DFT results

We ran r²SCAN on TiNbSi₄ in P1̄, triclinic and found that its density is 4.805 g/cm³, its mean distance to the nearest neighbour is 2.491 Å, its lattice constant a is 5.039 Å, its lattice constant b is 5.041 Å, its lattice constant c is 7.112 Å and its mean distance from Nb to its 10 nearest neighbours is 2.688 Å.

When Tl₇InS₄ in P3m1, trigonal is calculated with SCAN+rVV10, the volume is 29 Å³ per atom.

We ran LDA on BaIn₂P₂ in P6₃/mmc, hexagonal (remark: doubtful: the gap is so narrow that the bands may be crossed or inverted) and found that its computed band gap is 0.1 eV.

We ran LDA on MgMn₄Sn in F4̄3m, cubic and found that its density of states within about 0.2 eV of the Fermi level is 1.279 states/eV per atom.

When Hf4SnC2As in P-6m2 is calculated with rSCAN, the computed band gap is 0.0 eV.

When Al₂S₂ClBr in Cm, monoclinic (+2.4% equibiaxial strain in (010), other strain components zero) is calculated with HISS, the computed smallest direct gap is 5.020 eV.

We ran GGA-PBEsol on Ga₂SeTe₂ in Cc, monoclinic ((010) biaxial strain, ε = -0.5%) and found that its energy relative to the unstrained cell is 0.273 meV/atom and its mean in-plane stress, positive in tension is -0.303 GPa.

Measurements on AlN (F-43m) find a smallest direct gap of 5.93 eV (film, spectroscopic ellipsometry). We ran HISS on AlN in Fm-3m (-2.4% biaxial strain in the (001) plane) and found that its computed smallest direct gap is 8.602 eV.